K2Pd(NO3)4 (P21/c): calculated and measured properties

Volume: calculated: r²SCAN 15.48 Å³/atom | lab: 15.27 Å³/atom (diffraction)